monoclinic boron thiophosphate (BPS4) (#4) by DFT-HSE06 -> computed direct gap Eg^dir 3.58 eV [lab value: BPS4 (alloy, Ibam): band gap 3.3 eV (UV-vis-NIR spectroscopy)]
orthorhombic vanadyl molybdate (VMoO5) (#62) by r2SCAN+U -> computed E_gap 1.64 eV [lab value: VMoO5 (P4/n): optical gap 0.9 eV (direct allowed extrapolation, lower of two edges, photoacoustic spectroscopy)]
tetragonal TiPt2Cd (#123) by DFT-r2SCAN (remark: the magnetic order is undecided) -> max. atomic moment 0.50 Bohr magnetons, magnetization 0.00 T, abs(P(EF)) 0.00 %, FM stabilisation energy against the most favourable competing order -1.6 meV per magnetic atom
Ba13LaAcSn13O42 (P1) by B3LYP -> density ρ 6.94 g/cc, energy relative to competing phases 29 meV atom⁻¹
KCu3WS4 (P21) by DFT-r2SCAN -> cell volume per atom 23.4 A^3/atom
orthorhombic ordered TlGaSe1.5S0.5 (#41) by an optimally tuned hybrid (PBE-based, with a spin-orbit correction) -> computed difference between the minimum direct gap and the fundamental gap with the optimally tuned hybrid functional 0.04 eV
BeZnSi2As4 (I-4), (110) surface by DFT-r2SCAN -> surface energy σ 0.87 J/m2
monoclinic Ca3CdO4 (#13) by DFT-r2SCAN -> E_f -2.74 eV/atom
monoclinic trivanadium heptoxide (V3O7) (#14) by r2SCAN+U -> bulk modulus B0 62 GPa
monoclinic IrSiP3 (#7) by DD-r2SCANH with spin-orbit coupling -> computed E_gap 1.29 eV
tetragonal Ho3Pt2 (001) surface (#127) by DFT-r2SCAN -> work function Φ 2.91 eV
cubic Ti6Ga2O (#225) by DFT-r2SCAN -> cell volume per atom 14.7 A^3/atom